formula	symmetry	experiment	theory	formation energy from the elements [eV atom⁻¹]
SrBiCo2O6	C2	-	r2SCAN	-1.54
NaUWO6	P2_1	-	r²SCAN+U	-2.71
HfIr3	P6_3/mmc	-	r2SCAN	-0.81
Sr2MgMoO6	C2/m	-	PBE	-2.64
PrFeO3 perovskite	-	formation enthalpy -1365 kJ/mol, or -2.829 eV/atom (compiled experimental thermochemistry)	r²SCAN+U	-2.78
K9Y4Sb7	R3m	-	r2SCAN	-0.68
Bi2AuO4I	C2/m	-	optB86b-vdW	-0.84
Sc2Si2B	Immm	-	r2SCAN	-0.42
LiBaFeSe3	C2/m	-	r²SCAN+rVV10	-1.31
CsCuMo2O8	P-3m1	-	r2SCAN	-1.81
Cs4Ti3F13	I-4m2	-	r²SCAN+U	-3.46
CsTaBr6	F-43m	-	r²SCAN+rVV10	-1.34
Cs4Cu3F10	C2	-	r2SCAN	-2.43
PbPtF6	R-3m	-	PBE	-1.77
ReCo2Pd2	P6_3/mmc	-	r2SCAN	0.06
Rb3AlV2O8	P-3m1	-	r²SCAN+rVV10	-2.66
TaTe4I	P-1	-	r²SCAN+rVV10	-0.32
Sr2Ca	P-3m1	-	r²SCAN+rVV10	0.01
ScRu2	P63/mmc	-	r2SCAN	-0.40
MnNiCu	P4mm	-	r2SCAN	-0.13
Cs2NbOCl5	I4mm	-	r²SCANh	-2.15
NbMn6Al2Ge4	P6/mmm	-	r2SCAN	-0.18
Hf7O11N2	P1	-	r²SCAN+rVV10	-3.48
W2NiB2	Immm	-	r2SCAN	-0.46
Ba2FeTcO6	P63mc	-	r2SCAN	-2.35
Ca4Mn2RuO9	P1	-	r²SCAN+U	-2.49
Li3DyS3	R-3	-	r2SCAN	-1.84
Ti2Ga	P63/mmc	formation enthalpy -117 kJ/mol (powder, 298 K, direct synthesis calorimetry)	PBE	-0.40
KLaTc2O6	R-3	-	r²SCAN+rVV10	-2.37
Cs4Rb3Ni2F11	I4mm	-	r²SCAN+U	-2.77
LiEuP	P63/mmc	-	r2SCAN	-1.17
YMg5Pt6Sn3	P31m	-	PBE	-0.76